Simulation summary

the Bethe-Salpeter equation (on r2SCAN's bands) run on delta-AlO(OH) in No. 31, gap: G0W0 finished: Bethe-Salpeter binding energy E_b of the first singlet exciton = 0.536 eV, energy of the first bright exciton relative to the lowest singlet exciton = 0.000 meV, energy difference ΔE between the first non-dark singlet state and the lowest singlet state = 0.000 meV, total oscillator strength of the lowest bright exciton = 1.83 per nm³, oscillator strength of the first bright exciton along its strongest polarization direction = 5.5 per nm³, singlet–triplet energy gap ΔE_ST = 85.5 meV
the Bethe-Salpeter equation (on r2SCAN's bands) run on Cs2TiBr6 in No. 225 finished: Bethe-Salpeter binding energy E_b of the first singlet exciton = 1.359 eV, energy of the first bright exciton relative to the lowest singlet exciton = 375 meV, total oscillator strength of the lowest bright exciton = 0.79 per nm³, oscillator strength of the first bright exciton along its strongest polarization direction = 0.8 per nm³, singlet–triplet energy gap ΔE_ST = 150.3 meV
the Bethe-Salpeter equation (on r2SCAN's bands) run on delafossite CuScO2 in R-3m finished: Bethe-Salpeter binding energy E_b of the first singlet exciton = 0.280 eV, energy of the first bright exciton relative to the lowest singlet exciton = 0.000 meV, total oscillator strength of the lowest bright exciton = 3.68 per nm³ [lab value: exciton binding = 0.38 eV (the top of a reported range from 0.3 eV)]
the Bethe-Salpeter equation (on r2SCAN's bands) run on NHF6 in No. 121 finished: Bethe-Salpeter binding energy E_b of the first singlet exciton = 2.326 eV, energy of the first bright exciton relative to the lowest singlet exciton = 0.000 meV, total oscillator strength of the lowest bright exciton = 1.72 per nm³
the Bethe-Salpeter equation (on r2SCAN's bands) run on ThNBr in No. 129 finished: Bethe-Salpeter binding energy E_b of the first singlet exciton = 0.258 eV, singlet–triplet energy gap ΔE_ST = 18.6 meV
the Bethe-Salpeter equation (on r2SCAN's bands) run on MgInBr3 in No. 148 finished: Bethe-Salpeter binding energy E_b of the first singlet exciton = 0.628 eV, energy of the first bright exciton relative to the lowest singlet exciton = 0.000 meV, total oscillator strength of the lowest bright exciton = 3.71 per nm³, oscillator strength of the first bright exciton along its strongest polarization direction = 5.6 per nm³, singlet–triplet energy gap ΔE_ST = 643.6 meV
the Bethe-Salpeter equation (on r2SCAN's bands) run on orthorhombic TlF in No. 57 finished: Bethe-Salpeter binding energy E_b of the first singlet exciton = 0.315 eV, energy of the first bright exciton relative to the lowest singlet exciton = 0.000 meV, total oscillator strength of the lowest bright exciton = 3.61 per nm³, oscillator strength of the first bright exciton along its strongest polarization direction = 10.8 per nm³
the Bethe-Salpeter equation (on r2SCAN's bands) run on KGeF5 in No. 19, gap: G0W0 finished: Bethe-Salpeter binding energy E_b of the first singlet exciton = 2.472 eV, energy of the first bright exciton relative to the lowest singlet exciton = 461 meV, energy difference ΔE between the first non-dark singlet state and the lowest singlet state = 3 meV, total oscillator strength of the lowest bright exciton = 0.32 per nm³, oscillator strength of the first bright exciton along its strongest polarization direction = 1.0 per nm³, singlet–triplet energy gap ΔE_ST = 273.8 meV